Calculated properties

Sc2CuAgSn2S6 in Cm, +2% uniaxial strain along [100], other dimensions held by r2SCAN+SOC -> calculated direct band gap 1.592 eV
AuNi in #221 by MACE-MPA-0 (machine-learned potential) -> E_form 0.12 eV atom⁻¹
BrIS₂Ta in #2 by MACE-MPA-0+D3(BJ) (machine-learned potential) -> atomic volume 25.1 Å³ per atom
Ag₃Mg₄RbSb₄ in #107 by HSE06 (remark: doubtful: it includes the strain energy of another functional's geometry) -> E_form -0.24 eV atom⁻¹
O₃PdSr in #12, (010) plane strained biaxially by -1% by PBEsol -> atomic volume 13.2 Å³ per atom
GeO₂ in #12 by PBEsol -> lowest zone-centre optic mode frequency (negative when imaginary) 135.9 cm⁻¹, direction-averaged lattice contribution to the thermal conductivity at room temperature 28.25 W/mK, mean phonon thermal conductivity κph at room temperature, excluding phonon-isotope scattering 29.28 W/mK; vs experimental value: GeO2 (P42/mnm): thermal conductivity 52.9 W/(m K) (film, 1100 nm, along c, 300 K, time-domain thermoreflectance)
CsErS₂ in #166, +2.4% (0001) biaxial strain, out-of-plane dimension fixed by PBEsol -> highest spin magnetic moment among all atomic sites 2.767 Bohr magnetons, elastic strain energy 9.177 meV atom⁻¹, ⟨σ∥⟩ (tension positive) 2.113 GPa
Ag₂CdS₄V in #82 by OFR2 -> mean density of states in a window of roughly ±0.2 eV centred on EF 0.339 states/eV per atom, spin polarization near EF 100 %, highest spin magnetic moment among all atomic sites 1.074 Bohr magnetons
ordered TaAs₀.₇₅P₁.₂₅ in #1 by SCAN+rVV10 -> E_mix (ref. TaAs₂ and TaP₂, both C2/m) 13.79 meV atom⁻¹
B₄Ca₂NOZn₄ in #65, cell parameters taken from Ca₂Co₄B₄ON by LDA -> mean density of states in a window of roughly ±0.4 eV centred on EF 0.223 states/eV per atom
ordered BaMg₀.₅Cd₀.₅Zn₂Au₂ in #12 by r2SCAN -> mean density of states in a window of roughly ±0.4 eV centred on EF 0.424 states/eV per atom
ordered Mg₀.₂₅Cd₀.₇₅S₀.₅Te₀.₅ in #8 by r2SCAN (remark: doubtful) -> reciprocal of the direction-averaged inverse hole effective mass 0.337 mₑ